[PET-MAD-S 1.6 (machine-learned potential)] ordered Sc0.25In0.75N (P-43m): mean atomic volume = 15.4 Å^3/atom
[PBEsol] HgAuHf4C2 (P-6m2): mean atomic volume = 16.4 Å^3/atom
[r²SCAN] Ru3ZrN4 (Cmmm), at 3 GPa: mean atomic volume = 10.2 Å^3/atom
[EAM (force field)] Ag3Au5Al6 (Amm2), at 7.5 GPa: mean atomic volume = 16.3 Å^3/atom
[PBEsol] Ir3PuB2 (P6/mmm), +2.4% (0001) biaxial strain: mean atomic volume = 13.6 Å^3/atom
[PBEsol] Rh5Cr (P4/mmm), uniaxially strained by +2.4% along [100]: mean atomic volume = 13.3 Å^3/atom
[PET-OMat-S (machine-learned potential)] CoCu3Al6 (P3m1): mean atomic volume = 14.5 Å^3/atom
[PBEsol] In3S4 (Fd-3m), -1% (001) biaxial strain: mean atomic volume = 23.6 Å^3/atom [measured: unstrained In3S4 (Fd-3m): volume 22.02 Å³/atom (diffraction)]